First-principles data

HSE06 hybrid DFT predicts that orthorhombic ordered Ba₀.₅Sr₀.₅Ag₂GeSi (Amm2) has a V/N of 22 Å^3/atom.

HSE06 hybrid DFT gives cubic HfPdGe (F4̄3m) a theoretical smallest valence-to-conduction band gap at the same k-point of 2.030 eV.

PET-OMat-S (machine-learned potential) predicts that YLuAl6 (P-6m2) has a formation energy per atom of -0.4 eV atom⁻¹.

HSE03 predicts that hexagonal ScInO₂ (P6₃/mmc) has a theoretical smallest valence-to-conduction band gap at the same k-point of 0.901 eV.

DFT (PBEsol) predicts that monoclinic Cd₂MgHg₂ZnS₆ (Cm) (-3% isotropic strain within the (001) plane) has a lowest q = 0 optical phonon frequency ν_opt (minus sign if imaginary) of 19.12 cm⁻¹.

GW (G₀W₀@r2SCAN) gives orthorhombic CsAg₂F₃ (Immm) a theoretical VBM–CBM gap of 2.8 eV.

r2SCAN meta-GGA gives Mg2LaGdSc4Pt4 (C2/m) a V/N of 21 Å^3/atom.

HSE06 hybrid DFT predicts that cubic MnRuNiAl (F4̄3m) (remark: without LO-TO splitting) has a highest Γ-point phonon frequency of 301 cm⁻¹.

r2SCAN+D3(BJ) gives monoclinic ZrTi₂SnS₈ (P2/m) (+0.75% isotropic strain within the (001) plane) a maximum first-shell bond length around zirconium of 2.583 Å and an ε⊥ (normal to the (001) plane) of -0.434 %.

DFT (PBEsol) predicts that orthorhombic LuPd (Cmcm) has a V/N of 20 Å^3/atom. As measured, LuPd (Pm-3m) has a volume of 20.04 Å³/atom (diffraction).

r2SCAN meta-GGA predicts that Ruddlesden–Popper K₂SrTa₂O₇ (at 3 gigapascals) has a lowest q = 0 optical phonon frequency ν_opt (minus sign if imaginary) of 69.43 cm⁻¹, an average electronic part of the relative permittivity of 3.866, a directionally averaged long-wavelength refractive index of 1.966 and a Δn (ne − no) of -0.102.

SCAN+rVV10 predicts that AuMgCuZn (F-43m) (remark: doubtful: it includes the strain energy of another functional's geometry) has a formation energy per atom of -0.3 eV atom⁻¹.